Computed values

## Zr₂N₂Se (space group P6₃/mmc), pressurized to 12 GPa
HSE06 results
change in volume: -6.196 %

## GeSi3 (space group P2/m)
HSE06 results
volume: 20.7 Å³ per atom

## Fe₇Ga (space group Fm3̄m)
PET-OMat-S (machine-learned potential) results
lowest optical phonon at the zone centre (negative if imaginary): 118.9 cm⁻¹

## AgBiOSe (space group P4/nmm), +3% equibiaxial strain in (110), other strain components zero
SevenNet-l3i5+D3(BJ) (machine-learned potential) results
energy relative to the unstrained cell: 17.26 meV/atom
mean in-plane stress, positive in tension: 4.575 GPa

## Zr₂RhGe (space group P2₁/m)
SevenNet-0 (machine-learned potential) results
shear modulus (Hill average): 26.59 GPa
Young's modulus (Hill average): 74.91 GPa
Poisson's ratio (Hill average): 0.408
longitudinal speed of sound in a polycrystal: 4.692 km/s
transverse speed of sound in a polycrystal: 1.845 km/s
elastic Debye temperature: 233.2 K

## Y3Ag3ZrTe8 (space group R-3m), on the lattice of Y3In3ZrTe8
rMS-RPBEl results
theoretical band gap: 0.47 eV

## HfIrGe (space group P-6m2)
PBEsol results
remark: doubtful
Drude plasma energy (in the basal plane): 4.274 eV

## O (space group Cmcm)
HSE06+D3 results
theoretical band gap: 2.27 eV

## YLu₃Ni₄Sb₄ (space group P4̄3m)
PET-OMat-S (machine-learned potential) results
energy of formation: -0.88 eV per atom

## Ba2TiSnO6 (space group Fm-3m), at 6 GPa
CAM-B3LYP results
theoretical band gap: 8.04 eV

## Ti₆CuPd (space group Pm3̄)
PBEsol results
resistivity at 300 K: 65.8 μΩ cm

## GaS (space group Fmm2)
DD-r²SCANH results
theoretical smallest direct gap: 3.354 eV
lab value: GaS (P63/mmc): smallest direct gap 2.79 eV (powder, diffuse reflectance)